DFT results

We ran LDA on Fe2PtNi (space group Pmmm) (+1% biaxial strain in the (001) plane) and found that its magnetic moment is 1.56 μB per atom.
We ran LDA on cubic Zr<sub>3</sub>VO<sub>8</sub> (space group Pm-3m) and found that its magnetic moment is 0.08 μB per atom.
We ran LDA on monoclinic HfNbV<sub>2</sub>O<sub>8</sub> (space group P2/m) (+1.5% biaxial strain in the (001) plane) and found that its magnetic moment is 0.25 μB per atom.
When tetragonal FePt<sub>2</sub>Au (space group P4/mmm) is calculated with rSCAN (remark: not the ground state), the magnetic moment is 1.07 μB per atom.
When tetragonal Ca<sub>3</sub>Fe<sub>2</sub>O<sub>6</sub> (space group I4/mmm) is calculated with LDA (remark: doubtful), the magnetic moment is 0.48 μB per atom.
When rhombohedral TaV<sub>2</sub>MoSe<sub>6</sub> (space group R3) (+2.25% biaxial strain in the (0001) plane, other dimensions held) is calculated with PBE (remark: doubtful: the smearing may have much effect on the result), the magnetic moment is 0.29 μB per atom.
We ran PBE on monoclinic RuCoSi<sub>2</sub> (space group P2<sub>1</sub>) and found that its magnetic moment is 0.17 μB per atom.
We ran PBE on rhombohedral Ce<sub>2</sub>Zn<sub>17</sub> (space group R-3m) and found that its magnetic moment is 0.08 μB per atom.
When orthorhombic MgMnAlO<sub>4</sub> (space group Imma) is calculated with PBE+U, the magnetic moment is 0.00 μB per atom.
We ran rSCAN on trigonal CrTiNbN<sub>3</sub> (space group P-3m1) (+3.6% uniaxial strain along [0001]) and found that its magnetic moment is 0.41 μB per atom.
When triclinic CuMnRh<sub>2</sub>F<sub>12</sub> (space group P-1) is calculated with HSEsol (remark: not the ground state), the magnetic moment is 0.25 μB per atom.
When CaCdNi4O8 (space group F-43m) is calculated with PBEsol, the magnetic moment is 0.28 μB per atom.
When magnetite (Fe3O4) (space group Fd-3m) is calculated with PBEsol, the magnetic moment is 0.57 μB per atom. Experimentally, it has a saturation moment per atom of 0.586 μB (approximate).
When rhombohedral CoNiO<sub>2</sub> (space group R-3m) (-3.6% biaxial strain in the (0001) plane, other dimensions held) is calculated with PBE, the magnetic moment is 0.25 μB per atom.
When tetragonal GdMn<sub>2</sub>Ge<sub>2</sub> (space group I4/mmm) is calculated with LDA (VWN), the magnetic moment is 2.17 μB per atom. Experiment gives it a saturation moment per atom of 0.62 μB (tetragonal ThCr2Si2-type, 5 K, vibrating sample magnetometry).
When trigonal Co<sub>5</sub>Pt<sub>2</sub>Cu (space group P3m1) (+1.5% biaxial strain in the (0001) plane, other dimensions held) is calculated with LDA, the magnetic moment is 1.09 μB per atom.
We ran r²SCAN+rVV10 on monoclinic KFeSe<sub>2</sub> (space group C2/c) (+2% biaxial strain in the (001) plane) and found that its magnetic moment is 0.00 μB per atom.
We ran PBE on RuCoCuAl (space group F-43m) and found that its magnetic moment is 0.40 μB per atom.
We ran PBE on orthorhombic MnFePd<sub>2</sub> (space group Pmmm) (remark: not the ground state) and found that its magnetic moment is 1.91 μB per atom.
We ran vdW-DF-C09 on orthorhombic CrZrN<sub>2</sub>Cl (space group F222) and found that its magnetic moment is 0.00 μB per atom.
We ran r²SCAN+rVV10 on hexagonal NiS (space group P6<sub>3</sub>/mmc) (on the lattice of NiSe) and found that its magnetic moment is 0.80 μB per atom.
We ran r²SCAN on cubic La<sub>2</sub>FeAlO<sub>6</sub> (space group Fm-3m) (at 5 GPa) and found that its magnetic moment is 0.50 μB per atom.
When rhombohedral NiBr<sub>2</sub> (space group R-3m) (+2.4% biaxial strain in the (0001) plane, other dimensions held) is calculated with r²SCAN+rVV10, the magnetic moment is 0.67 μB per atom.
We ran PBE on cubic LiBaTiH<sub>6</sub> (space group F-43m) and found that its magnetic moment is 0.11 μB per atom.
When orthorhombic Na<sub>2</sub>Re<sub>2</sub>NiO<sub>7</sub> (space group Cmcm) is calculated with r²SCAN, the magnetic moment is 0.00 μB per atom.
When rhombohedral W<sub>2</sub>Fe<sub>4</sub>ZnSn (space group R-3m) (spins ferromagnetic) is calculated with PW91, the magnetic moment is 0.25 μB per atom.
We ran HSE06 on rhombohedral NaY<sub>2</sub>FeO<sub>6</sub> (space group R-3) and found that its magnetic moment is 0.30 μB per atom.
When cubic FePtPd<sub>2</sub> (space group Fm-3m) is calculated with BLYP, the magnetic moment is 0.99 μB per atom.
We ran AM05 on tetragonal LiPbTiH<sub>6</sub> (space group P4/nmm) and found that its magnetic moment is 0.09 μB per atom.
We ran r²SCAN on monoclinic Ba<sub>2</sub>CrV<sub>2</sub>O<sub>9</sub> (space group P2<sub>1</sub>) and found that its magnetic moment is 0.14 μB per atom.
We ran PBE on rhombohedral AuFe (space group R-3m) (on the lattice of NiFe) and found that its magnetic moment is 1.17 μB per atom.
We ran LDA on orthorhombic AgFeO<sub>2</sub> (space group Cmcm) and found that its magnetic moment is 0.00 μB per atom.